DFT results

TiSi3C4 in P3m1, trigonal, same cell size and shape as HfSi3C4; DFT-HSE06; calculated smallest direct gap: 1.804 eV
Ti2NiCuF11 in C2/m, monoclinic; PBE+U; formation energy: -3.09 eV per atom
V2ReRu in Fm-3m; DFT-PBEsol; volume: 13.3 Å³ per atom
CsCl-type RuSi in Pm-3m, +2% biaxial strain in the (001) plane, other dimensions held; optB88-vdW; lowest optical phonon at the zone centre (negative if imaginary): 156.7 cm⁻¹
SiO2 in P6222, hexagonal, pressure: 4 GPa; DFT-r2SCAN (remark: doubtful: it includes the strain energy of another functional's geometry); enthalpy relative to the P41212 structure: 21.87 meV/atom
L12 ZrIr3 in Pm-3m, -0.5% biaxial strain in the (001) plane; MACE-MPA-0 (machine-learned potential); energy relative to the unstrained cell: 1.100 meV/atom; mean in-plane stress, positive in tension: -2.243 GPa
HgPbSe2 in P3m1, trigonal; DFT-PBE; formation energy: -0.30 eV per atom
Cs4GaVAs4 in I222, -3.6% biaxial strain in the (010) plane, other dimensions held; PET-OMat-S (machine-learned potential); energy relative to the unstrained cell: 14.34 meV/atom; mean in-plane stress, positive in tension: -1.877 GPa
SnNbPb2O6 in P4mm, tetragonal; MACE-MPA-0 (machine-learned potential) (remark: doubtful: it relaxed to a cell whose proportions differ from the given one's by over 8%); volume: 15.6 Å³ per atom
TiSiO4 in F-43m, cubic; SCAN; volume: 20.6 Å³ per atom
C15 ScAl2 in Fd-3m, +1.5% biaxial strain in the (001) plane; DFT-PBEsol; lowest optical phonon at the zone centre (negative if imaginary): 150.6 cm⁻¹
TiNb4CN4 in C2/m, +3% uniaxial strain along [100]; DFT (LDA); density of states within about 0.2 eV of the Fermi level: 0.426 states/eV per atom; energy relative to the unstrained cell: 9.878 meV/atom; uniaxial stress, positive in tension: 10.07 GPa
RuTiSb in F-43m, cubic, same cell size and shape as TiNiSb; AM05; density of states within about 0.2 eV of the Fermi level: 1.350 states/eV per atom; mean Fermi velocity: 2.495 10⁵ m/s
BiLaNaI in P4/mmm, tetragonal; DFT-PBE; lowest optical phonon at the zone centre (negative if imaginary): 30.45 cm⁻¹
InV2KF10 in Pmma, orthorhombic; PBE+U; lattice constant a: 7.942 Å; lattice constant b: 7.529 Å; lattice constant c: 6.497 Å
monoclinic KO3Cl in P21/m, monoclinic, applied [100]–[010] shear of +1.5%; PET-MAD-S 1.6+D3(BJ) (machine-learned potential); energy relative to the unstrained cell: 0.216 meV/atom; shear stress: 0.289 GPa
PtSnSe4 in P-3m1, trigonal, +1.5% strain applied along the [11-20] axis; PBE+D3(BJ); density of states within about 0.2 eV of the Fermi level: 0.181 states/eV per atom; energy relative to the unstrained cell: 1.475 meV/atom; uniaxial stress, positive in tension: 1.363 GPa
TaN in P63mc; optB86b-vdW; density of states at the Fermi level: 0.220 states/eV per atom; mean Fermi velocity: 2.616 10⁵ m/s; energy relative to the P-62m structure: 448.7 meV/atom
Nb2AgLiO6 in R3, rhombohedral, biaxial ε∥ = +2.4%, (0001) plane; DFT-PBE; lattice constant a: 5.479 Å; lattice constant c: 15.10 Å; density: 5.034 g/cm³; mean distance to the nearest neighbour: 1.997 Å; shortest distance from O to its first shell of neighbours: 1.910 Å; longest distance from O to its first shell of neighbours: 1.912 Å
ScCuCo2S4 in P4/mmm; SCAN; net magnetic moment: 0.40 μB per atom
RuAs4 in P21/c, monoclinic; DFT-PBE; shear modulus (Hill average): 65.66 GPa; Young's modulus (Hill average): 164.2 GPa; Poisson's ratio (Hill average): 0.251; longitudinal speed of sound in a polycrystal: 5.350 km/s; transverse speed of sound in a polycrystal: 3.087 km/s; elastic Debye temperature: 380.3 K
Ag2In in P63/mmc; DFT-PBEsol; density of states within about 0.2 eV of the Fermi level: 0.228 states/eV per atom
ZnCdSe2 in Cm, monoclinic, biaxial ε∥ = -1.6%, (001) plane; Stillinger-Weber (force field); energy relative to the unstrained cell: 4.668 meV/atom; mean in-plane stress, positive in tension: -1.877 GPa
SnCoCuAg in F-43m, cubic, pressure: 10 GPa; DFT-PBE (remark: doubtful); spin polarisation near the Fermi level: -22.81 %; largest spin moment on one atom: 0.411 μB
In2GeS in R3m, rhombohedral; SevenNet-0 (machine-learned potential) (remark: without LO-TO splitting); highest zone-center phonon frequency: 212 cm⁻¹
WHfSiGe in Pmmm, orthorhombic; DFT-PBEsol (remark: doubtful: it includes the strain energy of another functional's geometry); formation energy: -0.13 eV per atom
SnGeSi2O8 in Pm, monoclinic, biaxial ε∥ = +2%, (001) plane; GW (G0W0@PBE); calculated band gap: 4.17 eV
willemite-II Si3N4; MACE-MPA-0+D3(BJ) (machine-learned potential); volume: 9.6 Å³ per atom [measured: Si3N4 (P63/m): volume 10.39 Å³/atom (200 K, diffraction)]
Zn3SiO5 in R3m, rhombohedral; HSE06@PBE; calculated smallest direct gap: 2.979 eV
CrLiF4 in I41/amd, tetragonal; PBE+U; largest spin moment on one atom: 2.906 μB
Sb2SeTe2 in R3m, +1% uniaxial strain along [1-100]; PBE+D3(BJ); calculated band gap: 0.15 eV [measured: unstrained Sb2SeTe2 (R-3m): band gap 0.34 eV (296 K, optical transmission)]
AlTi2C MAX phase in P63/mmc, hexagonal, pressure: 9 GPa; LDA (VWN); density of states within about 0.2 eV of the Fermi level: 0.349 states/eV per atom